Computed values

Compound; Symmetry; Case; Method; Remark; Result; expt.
TiNb3; P4/mmm, #123; -; PBE; -; net magnetization 0.0 μ_B/atom; -
La2SnTe3; P42/nmc, #137; -; HSEsol; -; "theoretical lowest direct bandgap 0.51 eV; density 7.02 g/cm³; decomposition energy ΔEd (compound minus competing phases) 27 meV atom⁻¹"; -
TaCuAl; Cmcm, #63; -; r2SCAN; -; net magnetization 0.0 μ_B/atom; -
MgBeTe2; I-42d; -; HSEsol; -; net magnetization 0.0 μ_B/atom; -
RbCuTe4; P212121, #19; -; r²SCAN+rVV10; -; "density 5.55 g/cm³; decomposition energy ΔEd (compound minus competing phases) 4 meV atom⁻¹; cohesive energy of the solid 2.87 eV/atom"; -
VRh2Al2; P4mm, #99; -; PBE; -; ΔHf -0.8 eV/atom; -
MnP-type VAs; -; non-spin-polarized; r2SCAN; -; "density 6.90 g/cm³; cohesive energy of the solid 4.34 eV/atom; DOS(EF) 0.407 per eV per atom"; VAs (Pnma): density = 6.28 g/cm³
KMnBiTe; Cmmm, #65; -; PBE; -; "density 5.44 g/cm³; decomposition energy ΔEd (compound minus competing phases) 178 meV atom⁻¹; cohesive energy of the solid 2.75 eV/atom; DOS(EF) 0.27 per eV per atom"; -
Ta4ReRu3; Im-3m, #229; -; PBE; -; "shear modulus of elasticity 47.5 GPa; modulus of elasticity 134 GPa"; -
TlV(SO4)2; C2/m, #12; -; r²SCAN+U; -; atomic volume 15 A^3/atom; -
NaSbTe2; R-3m, #166; -; HSE06+D3; -; "theoretical lowest direct bandgap 1.45 eV; density 5.70 g/cm³; decomposition energy ΔEd (compound minus competing phases) -27 meV atom⁻¹"; "NaSbTe2 (alloy, Fm-3m): band gap = 0.47 eV; NaSbTe2 (cubic, Fm-3m): density = 5.24 g/cm³ (X-ray density, metastable, quenched)"
ReSi2N4; R3m; -; r2SCAN; -; ΔHf -0.7 eV/atom; -
CuCo(SeO3)2; P21/c, #14; -; r²SCAN+U; the magnetic order is undecided; "max. atomic moment 2.55 μB; μ0M 0.20 T; FM stabilisation energy against the most favourable competing order -6.9 meV per magnetic atom"; -
SrCuSF; Cmcm; -; r2SCAN; -; r2SCAN high-frequency relative permittivity 4.91; -
kotulskite (PdTe); P63/mmc; -; r²SCAN+rVV10; -; theoretical electronic band gap 0.0 eV; band gap = 0 eV (NiAs type, a metal, no gap)
HfPd3; Pm-3m, #221; -; PBE; -; ΔHf -0.8 eV/atom; HfPd3 (P63/mmc): formation enthalpy = -354 kJ/mol (powder, direct synthesis calorimetry)
TlMn3AlO8; R-3m, #166; -; r²SCAN+rVV10; -; "shear modulus of elasticity 36 GPa; modulus of elasticity 93 GPa"; -
BaH2; P4/nmm, #129; -; r2SCAN; -; ΔHf -0.6 eV/atom; BaH2 (distorted PbCl2 type, Pnma): formation enthalpy = -40.9 kcal/mol
RuOs2B2; I4/mmm; -; r2SCAN; -; atomic volume 12 A^3/atom; -
NaMnVO4; C2/c; -; r²SCAN+U; -; net magnetization 0.0 μ_B/atom; -
CsMnCrBr6; P63/mmc, #194; -; r2SCAN; -; atomic volume 31 A^3/atom; -
CaSi2CN2; Cc; -; r2SCAN; -; "density 3.28 g/cm³; cohesive energy of the solid 5.79 eV/atom"; -
pyrite-type MgTe2; -; -; DD-RSH-CAM with spin-orbit coupling; -; offset of the lowest direct gap above the band gap calculated with DD-RSH-CAM 0.00 eV; -
KEuTi2O6; P4/mmm, #123; -; r2SCAN; -; "density 5.43 g/cm³; decomposition energy ΔEd (compound minus competing phases) 4 meV atom⁻¹; cohesive energy of the solid 6.09 eV/atom; DOS(EF) 0.35 per eV per atom"; -
Fe6O7F; Cm; -; r²SCAN+U; -; "density 5.00 g/cm³; decomposition energy ΔEd (compound minus competing phases) 20 meV atom⁻¹"; -
LiBaNbO4; I-4, #82; -; HSE06; -; ΔHf -2.8 eV/atom; -
Cu2MnF6; P-3m1, #164; -; PBE; -; "max. atomic moment 2.84 μB; μ0M 0.18 T; FM stabilisation energy against the most favourable competing order 0.0 meV per magnetic atom"; -
ThMn2As2; I4/mmm, #139; -; r2SCAN; -; "max. atomic moment 3.64 μB; μ0M 0.00 T; Fermi-level spin polarization magnitude 0.0 %; FM stabilisation energy against the most favourable competing order -81 meV per magnetic atom"; -
Hg3Te2At2; I213, #199; -; mBJ; -; theoretical offset of the smallest direct gap above Eg from the modified Becke–Johnson (mBJ) potential 0.05 eV; -
CoF2; Pa-3; -; r²SCAN+U; -; atomic volume 11 A^3/atom; CoF2 (P42/mnm): volume = 11.68 Å³/atom (diffraction)
BiScV2O8; I-4m2, #119; -; r²SCAN+rVV10; -; atomic volume 13 A^3/atom; -
CsCdSbSe3; Ama2, #40; -; r2SCAN; -; "density 4.91 g/cm³; decomposition energy ΔEd (compound minus competing phases) 34 meV atom⁻¹"; -